Simulation summary

Compound, Symmetry, Case, lab value, Theory, Remark, Highest Γ-point phonon frequency [cm^-1]
Ag2ZnSiS4, Pc, "-3% uniaxial strain along [001], other dimensions held", -, HSE06, without LO-TO splitting, 541
D022 Pd3Ta, I4/mmm, "[100] axis strained by +3.6%, remaining dimensions unchanged", -, HSE06, without LO-TO splitting, 201
CuIrCa2N2, Pmmm, -, -, MACE-MPA-0 (machine-learned potential), without LO-TO splitting, 672
Al5N2As3, I-4m2, -, -, PBEsol, without LO-TO splitting, 584
Ba2NBr, R-3m, -, -, r²SCAN, without LO-TO splitting, 351
Pt3TeS3Se2, P3m1, -, -, r2SCAN+D3(BJ), without LO-TO splitting, 312
As2SSe2, R-3m, ε_biax = +1.5% in the (0001) plane, -, rVV10, without LO-TO splitting, 239
Ca3Si5, P-62m, -, -, PET-OMAD-S (machine-learned potential), without LO-TO splitting, 461
B11 AuTi, -, -, -, r²SCAN, without LO-TO splitting, 288
Cu4AuSb, F-43m, -, -, PBEsol, without LO-TO splitting, 311
Rh3Nb, Pm-3m, -, -, HSE12, without LO-TO splitting, 241
Ca3PCl3, Pm-3m, -, -, PBEsol, without LO-TO splitting, 277
Ge3Sn, C2/m, -, -, PBEsol, without LO-TO splitting, 268
ScInSe2, P63/mmc, -, -, MACE-MPA-0 (machine-learned potential), without LO-TO splitting, 267
CoMn, Pm-3m, ε_biax = +3.6% in the (110) plane, -, PBEsol, without LO-TO splitting, 272
SrLaAuSTe2, Cmcm, -1.6% biaxial strain in the (001) plane, -, PBEsol, without LO-TO splitting, 230
scheelite-type WCaO4, -, shear strain of +2.25% between the [110] and [001] directions, "unstrained WCaO4 (scheelite, I41/a): highest zone-centre phonon 912 cm⁻¹ (single crystal, Raman, Ag mode)", HISS, without LO-TO splitting, 979
ZnSe, R3m, -, "ZnSe (zinc blende, F-43m): highest zone-centre phonon 205 cm⁻¹ (powder, 300 K, Raman scattering)", r²SCAN, without LO-TO splitting, 241
MoP, P63/mmc, -, "MoP (P-6m2): highest zone-centre phonon 409 cm⁻¹ (single crystal, Raman at room temperature)", r²SCAN, without LO-TO splitting, 449
Zr2HfS2Se4, P3m1, ε_biax = -0.75% in the (0001) plane, -, rVV10, without LO-TO splitting, 309
GaSCl, P21/m, -, -, rVV10, without LO-TO splitting, 412
In5As3Sb2, Imm2, -, -, PBEsol, without LO-TO splitting, 216
MoBr6, R-3, -, -, LDA, without LO-TO splitting, 235
Mo5V3, P4/mmm, ε_biax = -1.5% in the (001) plane, -, PBEsol, without LO-TO splitting, 311